DFT results

Within PBEsol, AlCoNbRu (space group P4mm, No. 99) ((001) plane strained biaxially by -0.8%) is found to have an a of 3.035 angstrom, a unit-cell edge length c of 5.851 angstrom, a D<sub>calc</sub> of 8.621 g/cm3, an average nearest-neighbor distance of 2.573 angstrom, a shortest Co nearest-neighbour distance of 2.557 angstrom and a longest Co bond length in the first coordination shell of 3.035 angstrom.

Within PBE, Cu<sub>2</sub>HfS<sub>4</sub>Zn (space group I-4, No. 82) (remark: doubtful) is found to have a directionally averaged hole effective mass (harmonic mean) of 0.836 m_0.

A freestanding sheet of B<sub>2</sub>NP (under an in-plane biaxial strain of -1.5%) was studied in MACE-MPA-0 (machine-learned potential) (remark: doubtful: it relaxed to a cell whose proportions differ from the given one's by over 8%; without LO-TO splitting), where its highest phonon wavenumber at q = 0 (without LO–TO splitting) equals 991 cm-1.

Within r2SCAN+rVV10, Pt<sub>2</sub>TaTe<sub>6</sub> (space group C2/m, No. 12) is found to have a density of states within about 0.2 eV of the Fermi energy of 0.450 states/eV per atom.

When unstrained KLaO4Ti (P4/nmm) is measured, the volume is 14.20 Å³/atom (298 K, diffraction). Within r2SCAN, Ruddlesden–Popper KLaO<sub>4</sub>Ti ((001) plane strained biaxially by -1.6%) is found to have a V/N of 14.0 Å^3/atom.

Measurements on FeHO2 (goethite, Pnma) find a formation enthalpy of -562.6 kJ/mol, or -1.458 eV/atom (298.15 K). FeHO<sub>2</sub> (space group Pnma, No. 62) was studied in PBE (remark: doubtful: it includes the strain energy of another functional's geometry), where its heat of formation equals -1.08 eV atom⁻¹.

Within LAK, NbY (space group R-3m, No. 166) is found to have a V/N of 25.1 Å^3/atom.

NiCo5Pd2 (space group P3m1) (+3% biaxial strain in the (0001) plane) was studied in MACE-MPA-0 (machine-learned potential), where its energy difference ΔE with respect to the unstrained lattice equals 23.04 meV/atom and its average in-plane stress (tensile positive) equals 9.285 GPa.

In experiments on HfO2 (phase not stated), the density is 10.2 g/cm³. Within PBE, HfO2 (space group P42/nmc) is found to have a D<sub>calc</sub> of 10.38 g/cm3, an a of 3.589 angstrom and a unit-cell edge length c of 5.229 angstrom.

Within r2SCAN+rVV10, a sheet of WSeTe (+1.2% biaxial strain in its plane) is found to have an electron affinity (EA) of 3.85 eV.

Within PBE+D3(BJ), Al4TeSeS2 (space group P3m1) is found to have a V/N of 24.2 Å^3/atom.

W3VS8 (space group Imm2) (+0.5% uniaxial strain along [100]) was studied in PBE+D3(BJ), where its longest W bond length in the first coordination shell equals 2.409 angstrom and its strain averaged over the two transverse directions equals -0.082 %.

CoFe<sub>3</sub>Ni<sub>3</sub> (space group Cm, No. 8) was studied in PET-OMat-S (machine-learned potential), where its lowest optical phonon frequency at Γ (imaginary shown as negative) equals 140.5 cm-1.

Within PBEsol, AlBaSn (space group P-6m2, No. 187) (remark: without LO-TO splitting) is found to have a highest phonon wavenumber at q = 0 (without LO–TO splitting) of 309 cm-1.

Within PBE, a freestanding sheet of GaS is found to have an a of 3.642 angstrom, an average nearest-neighbor distance of 2.371 angstrom, a height difference Δz between the highest and lowest atoms of 4.671 angstrom, a shortest Ga nearest-neighbour distance of 2.371 angstrom and a longest Ga bond length in the first coordination shell of 2.479 angstrom.

Co<sub>2</sub>Ni<sub>2</sub>Pd (space group R-3m, No. 166) was studied in PBEsol, where its V/N equals 11.4 Å^3/atom.

Ge<sub>3</sub>HfO<sub>8</sub> (space group Immm, No. 71) was studied in PBE, where its computed E<sub>g</sub> equals 1.27 eV.

MgO<sub>3</sub>Ta (space group Pm-3m, No. 221) was studied in CHGNet 0.3.0 (machine-learned potential), where its V/N equals 12.9 Å^3/atom.

Within MACE-MPA-0+D3(BJ) (machine-learned potential), K2GeF6 (space group P-3m1) (-1% uniaxial strain along [0001]) is found to have an energy difference ΔE with respect to the unstrained lattice of 0.228 meV/atom and a uniaxial normal stress (compression negative) of -0.528 GPa.

Ge<sub>2</sub>NiPd (space group Pmc2<sub>1</sub>, No. 26) ((001) plane strained biaxially by -3%) was studied in r2SCAN, where its longest Ge bond length in the first coordination shell equals 2.899 angstrom and its out-of-plane strain ε<sub>⊥</sub> for the (001) orientation equals 3.966 %.

ordered Ba<sub>0.5</sub>Sr<sub>0.5</sub>ZrO<sub>3</sub> (space group I-42m, No. 121) was studied in PBEsol (remark: doubtful), where its directionally averaged hole effective mass (harmonic mean) equals 2.553 m_0.

K<sub>3</sub>O<sub>8</sub>Ta (space group I-42m, No. 121) ((001) plane strained biaxially by +0.75%) was studied in PBEsol, where its V/N equals 15.1 Å^3/atom.

Measurements on unstrained Li3N (P6/mmm) find a density of 1.27 g/cm³. Measurements on unstrained Li3N (hexagonal alpha-Li3N, P6/mmm) find a = 3.652, c = 3.87 Å (X-ray diffraction). Within PBEsol, α-Li<sub>3</sub>N (+1% uniaxial strain parallel to [0001]) is found to have an a of 3.608 angstrom, a unit-cell edge length c of 3.888 angstrom, a D<sub>calc</sub> of 1.320 g/cm3, an average nearest-neighbor distance of 2.013 angstrom, a shortest N nearest-neighbour distance of 1.944 angstrom and a longest N bond length in the first coordination shell of 2.083 angstrom.

Ga2AlAs3 (space group Cm) was studied in MACE-MPA-0 (machine-learned potential), where its B<sub>0</sub> equals 71 GPa.